DFT results

GaAlBP3 (P3m1, No. 156) by WC → calculated energy gap 0.8 eV
ZnO (F-43m) by PET-OMAD-S (machine-learned potential) → directionally averaged lattice thermal conductivity κL at 300 K 50.82 W/(m·K), orientation-averaged phonon thermal conductivity at 300 K for isotopically pure material 56.35 W/(m·K); vs expt.: ZnO (wurtzite, P63mc): thermal conductivity 0.54 W/(cm K) (approximate value)
MgSiS3 (R-3) by DFT-PBEsol → volume 18 Å3/atom
NbWCN (P3m1, No. 156) by DFT (r2SCAN) (remark: doubtful) → phonon-induced electrical resistivity parallel to the basal plane at 300 K 23.01 micro-ohm cm, phonon-limited electrical resistivity ρc at 300 K 32.16 micro-ohm cm, λe-ph 0.097, electron mean free path (EMFP) at 300 K 26.10 nm
Li8PbO6 (R-3, No. 148) by DFT-PBE → electron effective mass m* 0.68 m0
TiHfCAs (P4/mmm) by DFT (LDA) → average DOS within approximately ±0.2 eV of the Fermi level 0.407 states/eV per atom, average Fermi velocity 5.481 10⁵ m/s
NaCl, at 8 GPa by DFT-PBE → electron effective mass m* 0.38 m0
ScInN2 (P-4m2, No. 115) by DFT-PBEsol → electron effective mass m* 0.27 m0
cubic ReO3, -0.75% uniaxial strain along [110] by DFT-PBEsol (remark: without LO-TO splitting) → ω_max(Γ) 728 1/cm
TiRuAgGa (I-4m2, No. 119), on the lattice of TiRuAgAl by RPBE → average DOS within approximately ±0.2 eV of the Fermi level 0.655 states/eV per atom, average Fermi velocity 3.531 10⁵ m/s
α-rhombohedral B by HSE06@PBE → calculated energy gap 1.9 eV; vs expt.: B (phase not stated): band gap 1.55 eV (298 K)
AgCNi3 (Pm-3m, No. 221), on the lattice of MgCNi3 by DFT-PBE → average DOS within approximately ±0.2 eV of the Fermi level 1.015 states/eV per atom, maximum site-projected spin moment 0.000 μ_B
CaPb3Se4 (Pm-3m, No. 221) by DFT-PBEsol → VRH shear modulus G 29.54 GPa, modulus of elasticity (Hill average) 74.90 GPa, ω_max(Γ) of the simulation cell 148.8 1/cm, CaSe–PbSe mixing energy (Fm-3m endmembers as reference) 6.192 meV/atom, νH 0.268, polycrystalline longitudinal sound velocity 3.572 km s⁻¹
tetragonal AgGaS2 by DFT-PBEsol → volume 21 Å3/atom; vs expt.: volume 21.30 Å³/atom (diffraction)
Ti2NbCN2 (I4mm, No. 107) by PET-OMat-S (machine-learned potential) → frequency of the lowest Γ-point optical mode (negative values denote imaginary frequencies) 172.6 1/cm
A15 Nb3Sn (Pm-3n) by DFT-PBE → average DOS within approximately ±0.2 eV of the Fermi level 1.438 states/eV per atom
YRh3Ga (Pm-3m, No. 221) by DFT-PBEsol → formation energy from the elements -0.1 eV per atom
InP by DFT-PBEsol → directionally averaged lattice thermal conductivity κL at 300 K 62.07 W/(m·K), orientation-averaged phonon thermal conductivity at 300 K for isotopically pure material 62.71 W/(m·K); vs expt.: thermal conductivity 68 W/(m K) (zincblende, 298 K)
ScAlGaN3 (P3m1, No. 156) by DFT-PBEsol → single-crystal elastic constant C13 94.13 GPa, single-crystal elastic constant C33 504.5 GPa, single-crystal elastic constant C44 119.8 GPa, νH 0.243, polycrystalline longitudinal sound velocity 8.965 km s⁻¹, polycrystalline shear wave velocity 5.227 km s⁻¹
B2 AuZn (Pm-3m), +1% uniaxial strain along [111], other dimensions held by DFT-PBE → basal-plane resistivity scaling figure of merit (ρ0λ) 8.516 10⁻¹⁶ Ω m², c-axis resistivity scaling figure of merit (ρ0λ) 8.215 10⁻¹⁶ Ω m², strain energy 1.162 meV/atom, uniaxial stress (+ tensile, − compressive) 2.236 GPa
Mg6Sb3As (Cm, No. 8) by DFT (LDA) → volume 24 Å3/atom
HfZrN2 (P4/nmm, No. 129) by r²SCAN+rVV10 → average DOS within approximately ±0.2 eV of the Fermi level 0.296 states/eV per atom
Sr3Ga3SiGe2H3 (R3, No. 146) by DFT (LDA) (remark: doubtful: the gap is so narrow that the bands may be inverted) → electron effective mass m* 0.28 m0
NaNbS2 (P63/mmc, No. 194), -1.5% uniaxial strain along [0001] by GW (G₀W₀@PBEsol) → calculated energy gap 1.0 eV